At the r²SCAN level, NiCu3 (space group I4/mmm) shows an electron-phonon coupling strength of 0.08, a relative contribution of the three lowest phonon branches to λ of 32 %, a Tc of 0.00 K, a Tc (anisotropic) of 0.00 K, an electronic specific heat coefficient γ including electron-phonon enhancement of 4.2 mJ/(K² mol of formula units) and a spin-summed density of states at the Fermi energy of 0.41 per eV per atom.
According to PBEsol + SOC, 1T-PtTe2 has an electron-phonon coupling strength of 0.35, a relative contribution of the three lowest phonon branches to λ of 47 %, a Tc of 0.00 K, a Tc (anisotropic) of 0.00 K, an electronic specific heat coefficient γ including electron-phonon enhancement of 4.4 mJ/(K² mol of formula units) and a spin-summed density of states at the Fermi energy of 0.46 per eV per atom.
According to r²SCAN, PrPdIn (space group P-62m) has an electron-phonon coupling strength of 1.11, a relative contribution of the three lowest phonon branches to λ of 23 %, a SC transition temperature with 4f magnetism ignored of 8.1 K, a superconducting critical temperature Tc in anisotropic theory with 4f magnetism ignored of 8.8 K, a McMillan Tc neglecting 4f magnetic moments of 8.0 K and a critical temperature Tc from the Allen–Dynes formula with the 4f electrons treated as nonmagnetic of 8.5 K.
At the r²SCAN level, Hf4AlAs (space group I422) shows an electron-phonon coupling strength of 0.23, a relative contribution of the three lowest phonon branches to λ of 24 %, a Tc of 0.00 K, a Tc (anisotropic) of 0.00 K, an electronic specific heat coefficient γ including electron-phonon enhancement of 5.4 mJ/(K² mol of formula units) and a spin-summed density of states at the Fermi energy of 0.31 per eV per atom.
According to r²SCAN, Zr5CN4 (space group R-3m) has an electron-phonon coupling strength of 0.72, a relative contribution of the three lowest phonon branches to λ of 19 %, a Tc of 9.5 K, a Tc (anisotropic) of 10 K, a Tc^McMillan of 10 K and an Allen-Dynes superconducting critical temperature of 11 K.
At the r²SCAN level, Ti2Ta2In (space group I4/mmm) shows an electron-phonon coupling strength of 0.53, a relative contribution of the three lowest phonon branches to λ of 32 %, a Tc of 1.5 K, a Tc (anisotropic) of 1.7 K, a Tc^McMillan of 1.6 K and an Allen-Dynes superconducting critical temperature of 1.7 K.
Experiment gives LaPd2Si2 (I4/mmm) a superconducting temperature of 0.39 K. According to r²SCAN, LaPd2Si2 (space group I4/mmm) has an electron-phonon coupling strength of 0.41, a relative contribution of the three lowest phonon branches to λ of 36 %, a Tc of 0.32 K, a Tc (anisotropic) of 0.45 K, a Tc^McMillan of 0.37 K and an Allen-Dynes superconducting critical temperature of 0.38 K.
According to r²SCAN, Zr3Si2 (space group P4/mbm) has an electron-phonon coupling strength of 0.41, a relative contribution of the three lowest phonon branches to λ of 19 %, a Tc of 0.50 K, a Tc (anisotropic) of 0.76 K, a Tc^McMillan of 0.57 K and an Allen-Dynes superconducting critical temperature of 0.58 K.
According to PBEsol + SOC, B2 LaTl has an electron-phonon coupling strength of 0.47, a relative contribution of the three lowest phonon branches to λ of 73 %, a Tc of 0.23 K, a Tc (anisotropic) of 0.41 K, a Tc^McMillan of 0.30 K and an Allen-Dynes superconducting critical temperature of 0.30 K.
According to GGA-PBEsol, Rh3Si4 (space group Pnma) has an electron-phonon coupling strength of 0.23, a relative contribution of the three lowest phonon branches to λ of 14 %, a Tc of 0.00 K, a Tc (anisotropic) of 0.00 K, an electronic specific heat coefficient γ including electron-phonon enhancement of 2.5 mJ/(K² mol of formula units) and a spin-summed density of states at the Fermi energy of 0.12 per eV per atom.
According to GGA-PBEsol, Ni2Pt (space group Cmcm) has an electron-phonon coupling strength in the minority spin channel of 0.39 and a minority-spin transport electron-phonon coupling constant of 0.42.
According to r²SCAN, CaZnGe (space group P-6m2) has an electron-phonon coupling strength of 0.50, a relative contribution of the three lowest phonon branches to λ of 39 %, a Tc of 0.96 K, a Tc (anisotropic) of 1.1 K, a Tc^McMillan of 1.1 K and an Allen-Dynes superconducting critical temperature of 1.1 K.